- Cd2SSe [I2_12_12_1, orthorhombic], neutral S vacancy (site 1 of 2), simulation box of 32 atoms: DD-RSH-CAM computed widest gap near the Fermi level 2.319 eV, computed gap between filled and empty levels 2.319 eV
- CdSe [P4_2/mnm, tetragonal]: Stillinger-Weber (force field) bulk modulus 51 GPa [experimental value: CdSe (P63mc): bulk modulus 53.4 GPa]
- LaCuP [Cmcm]: r2SCAN volume 20.0 Å³ per atom
- Sn3GeSi2N8 [R3m, rhombohedral], C dopant on a N site (next to 2 Si and 2 Sn), 1 of 16 replaced: HSE06 computed widest gap near the Fermi level 1.234 eV, computed gap between filled and empty levels 0.000 eV
- InGeO3 [P-31m, trigonal]: SevenNet-0 (machine-learned potential) lowest optical phonon at the zone centre (negative if imaginary) 72.98 cm⁻¹
- VLiRb2S4 [Fddd, orthorhombic], (010) surface, thickness t = 13.0 Å: HISS ionization potential 5.97 eV
- Au3Pd12Sb [P4/mmm, tetragonal], neutral H interstitial defect, simulation box of 32 atoms: r2SCAN density of states within about 0.4 eV of the Fermi level 0.943 states/eV per atom
- Ti2CF2 MXene: HSE06+D3(BJ) density of states within about 0.2 eV of the Fermi level 0.292 states/eV per atom
- Ge3C2 [Imm2, orthorhombic], neutral C vacancy (site 2 of 2), Ge-rich limit, 30-atom supercell: LDA (remark: doubtful: it includes the strain energy of another functional's geometry) formation energy 2.52 eV
- La2Mg2Sb2N [I4/mmm, tetragonal], neutral La self-interstitial, simulation box of 35 atoms: PBEsol density of states within about 0.4 eV of the Fermi level 0.418 states/eV per atom
- Cu3Ni [Pmmn, orthorhombic], (001) surface, thickness t = 17.2 Å: HSE12s work function 4.47 eV
- TaRb3Se2Po2 [Fmm2, orthorhombic], (110) surface, thickness t = 8.5 Å: SCAN+rVV10 (remark: doubtful: it includes the strain energy of another functional's geometry) surface energy 0.23 J/m²
- Re8Zr3Hf [P3m1, trigonal]: PET-MAD-S 1.6 (machine-learned potential) formation energy -0.42 eV per atom
- WHfSi2C4 [P3m1, trigonal], In dopant on a Si site (site 1 of 2), 1 of 8 replaced: r2SCAN+SOC density of states within about 0.4 eV of the Fermi level 0.322 states/eV per atom
- CuBaO4 [P-1, triclinic]: HSE12s (remark: doubtful) mean electron effective mass 2.26 electron masses
- Cs2N3Br [P4/mbm]: PBEsol computed band gap 4.07 eV